When the rubidium tin iodide Rb4Sn3I12 [#148] is calculated with r²SCAN+rVV10, the volume is 43.5 Å³ per atom.
When the cadmium manganese sulfide Cd4MnS5 [#160] is calculated with r2SCAN, the density is 4.49 g/cm³, the energy above competing phases is 12 meV/atom and the cohesive energy is 3.09 eV/atom.
We ran r²SCANh on CsXeF2(BF4) [#156] and found that its magnetic moment is 0.00 μB per atom.
When the bismuth bromide BiBr3 [#12] is calculated with PBE, the magnetic moment is 0.00 μB per atom.
We ran PBE on the magnesium zinc nickel oxide Mg2ZnNiO4 [#123] and found that its magnetic moment is 0.00 μB per atom.
We ran r²SCAN+rVV10 on LiPbOBr [#62] and found that its formation energy is -1.52 eV per atom.
When LuIr2 intermetallic [#227] is calculated with r2SCAN, the bulk modulus is 226 GPa.
When the copper iridium oxide Cu2IrO3 [#12] (compare: mixture) is calculated with RPBE, the volume in RPBE is 12.58 Å³ per atom, the formation energy in RPBE is -0.367 eV per atom and the largest moment on an atom in RPBE is 0.60 μB.
We ran r2SCAN on Li2Mn5Ga5 intermetallic [#164] and found that its bulk modulus is 64 GPa.
We ran r2SCAN on NaFeF3 [Cmcm] (element: Na) and found that its mean binding energy of the Na is 2.97 eV per atom, its mean voltage for removing all the Na is 2.97 V, its swelling with the Na, against the emptied crystal is 7.2 %, its energy above rivals with all the Na removed is 97 meV per atom and its mean voltage of taking out all its Na is 2.97 V.
We ran r²SCAN+rVV10 on MnSbO4 [#109] and found that its volume is 10.9 Å³ per atom.
We ran HSE06 on the silver gold telluride Ag3AuTe2 [#7] and found that its calculated least direct gap is 1.06 eV. Experimentally, Ag3AuTe2 (cubic petzite, I4132) has a band gap of 0.58 eV (powder, 300 K, UV-Vis-NIR diffuse reflectance).